DFT results

CdHgZn6Te8 in Cm was studied in PET-OMAD-S (machine-learned potential), where its volume equals 29.6 Å³ per atom.

Within PET-OMAD-S (machine-learned potential), PbHg4S3Se2 in I4mm is found to have a volume of 22.5 Å³ per atom.

InGaS3 in P61 (+1% (0001) biaxial strain) was studied in PET-OMAD-S (machine-learned potential), where its volume equals 23.7 Å³ per atom.

InPF6 in R-3 was studied in SevenNet-l3i5 (machine-learned potential) (remark: doubtful), where its volume equals 15.7 Å³ per atom.

Mg3Y3PtCu2 in P-62m (under 8 GPa pressure) was studied in r²SCAN, where its volume equals 19.5 Å³ per atom.

R-phase bismuth ferrite (-1% (11-20) biaxial strain) was studied in SevenNet-l3i5 (machine-learned potential), where its volume equals 12.8 Å³ per atom. When unstrained BiFeO3 (R3c) is measured, the volume is 12.36 Å³/atom (296 K, diffraction).

Within GGA-PBEsol, Mn2Al in I4/mmm (+1% (110) biaxial strain) is found to have a volume of 11.4 Å³ per atom.

Within r²SCAN, ZrCo5NiGe6 in Cmm2 is found to have a volume of 13.1 Å³ per atom.

chalcopyrite magnesium germanium phosphide (+3% (001) biaxial strain) was studied in PBEsol+D3, where its volume equals 21.7 Å³ per atom.

Within r²SCAN, InGaP2 in P3m1 (+3% biaxial strain in the (0001) plane) is found to have a volume of 24.0 Å³ per atom.

Within rVV10, CB4Cl6O in R3m is found to have a volume of 20.8 Å³ per atom. Measurements on CB4Cl6O (R3m) find a volume of 22.69 Å³/atom (292 K, diffraction).

Within HSE03, Ta5Rh in Cmmm (uniaxial strain ε = +3% along [100]) is found to have a volume of 17.3 Å³ per atom.

Within HSE, Hg2Zn4S3Se3 in P3m1 is found to have a volume of 23.5 Å³ per atom.

Within SOGGA, stannite copper cadmium germanium selenide (uniaxial strain ε = +2.4% along [110]) is found to have a volume of 22.6 Å³ per atom.

Within SevenNet-l3i5 (machine-learned potential), cadmium tin phosphide chalcopyrite is found to have a volume of 26.3 Å³ per atom.

Within GGA-PBEsol, ScRh2CoB in P4/mmm is found to have a volume of 12.8 Å³ per atom.

As2Ga2S3Te3 in R3m was studied in rev-vdW-DF2, where its volume equals 23.4 Å³ per atom.

Within SOGGA, La2Zn5Ga3 in P-4m2 is found to have a volume of 18.7 Å³ per atom.

B4NP2As in P3m1 was studied in SCAN, where its volume equals 10.7 Å³ per atom.

Within r2SCAN-L, 6H-SiC in P63mc (started as P63mc) is found to have a volume of 10.3 Å³ per atom. Measurements on it find a volume of 10.36 Å³/atom (6-layer polytype, diffraction).

BaPd2Sb2 in I4/mmm was studied in MACE-MPA-0 (machine-learned potential), where its volume equals 25.4 Å³ per atom.

Within HSE, La4ZnAg5 in Amm2 is found to have a volume of 26.4 Å³ per atom.

Within MACE-MPA-0 (machine-learned potential), Pd2AuCoSn4 in P-3m1 is found to have a volume of 20.4 Å³ per atom.

Within MACE-MPA-0 (machine-learned potential), Nb2Ni2Zn3 in C2/m is found to have a volume of 14.4 Å³ per atom.